Calculated properties

- monoclinic NiMg5O6 in No. 12: HSE06 V/N 9 Å3/atom
- orthorhombic W5Ta in No. 65: vdW-DF3-opt1 V/N 16 Å3/atom
- monoclinic BiSbSeTe2 in No. 12: r2SCAN+D3(BJ) V/N 32 Å3/atom
- hexagonal Ti6BP2 in No. 189: PBEsol V/N 14 Å3/atom
- NaS in P-6m2: PET-MAD-S 1.6 (machine-learned potential) V/N 22 Å3/atom; vs lab value: NaS (R-3m): volume 26.23 Å³/atom (diffraction)
- rhombohedral Al3PdHf2 in No. 166: LDA V/N 16 Å3/atom
- monoclinic SnSi3 in No. 10: r2SCAN V/N 23 Å3/atom
- tetragonal Ga2AgAsTe2 in No. 119: PET-MAD-S 1.6 (machine-learned potential) V/N 28 Å3/atom
- orthorhombic In3CuLa4 in No. 25, -0.5% [010] uniaxial strain: PBEsol V/N 30 Å3/atom
- monoclinic Hg4ZnMgSe4Te2 in No. 8, 8 GPa: r2SCAN+D3(BJ)-ATM+SOC V/N 24 Å3/atom
- marcasite-type ruthenium dinitride: HSE12s V/N 9 Å3/atom
- MgCdCuInSe4 in Cm: r2SCAN V/N 26 Å3/atom
- Sr2Ru4Si2AsP in Amm2: PET-OMat-S (machine-learned potential) V/N 19 Å3/atom
- orthorhombic TaZrLa2Ge2 in No. 71: BEEF-vdW V/N 25 Å3/atom
- orthorhombic Zn4CdMgSe6 in No. 25: PET-OMat-S+D3(BJ) (machine-learned potential) V/N 24 Å3/atom
- tetragonal BiAg3S4 in No. 121: PET-OMAD-S (machine-learned potential) V/N 24 Å3/atom
- rhombohedral Zn5S3SeTe in No. 160: PBEsol V/N 21 Å3/atom
- trigonal ZrHfS3Te in No. 156, (0001)-plane biaxial strain: -0.75%: optB86b-vdW V/N 24 Å3/atom
- trigonal SnGeC4 in No. 156: PBEsol V/N 11 Å3/atom
- GaAl2As3 in Imm2: HSE06 V/N 23 Å3/atom
- ZrS in P-62m: SevenNet-0 (machine-learned potential) V/N 20 Å3/atom; vs lab value: ZrS (P4/nmm): volume 19.88 Å³/atom (diffraction)
- monoclinic antimony (Sb) in No. 12: HSE06+D3(BJ) V/N 29 Å3/atom; vs lab value: Sb (R-3m): volume 30.20 Å³/atom (diffraction)
- rhombohedral Ga3In2As2Sb3 in No. 160: SevenNet-0 (machine-learned potential) V/N 30 Å3/atom
- tetragonal Ga3NiSr in No. 107: r2SCAN V/N 19 Å3/atom